Computed values

[HSE06] chalcopyrite copper gallium telluride (space group I-42d), molybdenum incorporated on the gallium sublattice, 1 in 10: calculated widest gap near the Fermi level = 1.169 eV, calculated gap between filled and empty levels = 1.169 eV, net spin moment of the cell = 1 μB, largest spin moment on one atom = 0.860 μB; vs experimental value: undoped CuGaTe2 (I-42d): band gap 1.24 eV (at about 300 K)
[r²SCANh] orthorhombic cadmium stannate: calculated widest gap near the Fermi level = 1.892 eV, calculated gap between filled and empty levels = 1.892 eV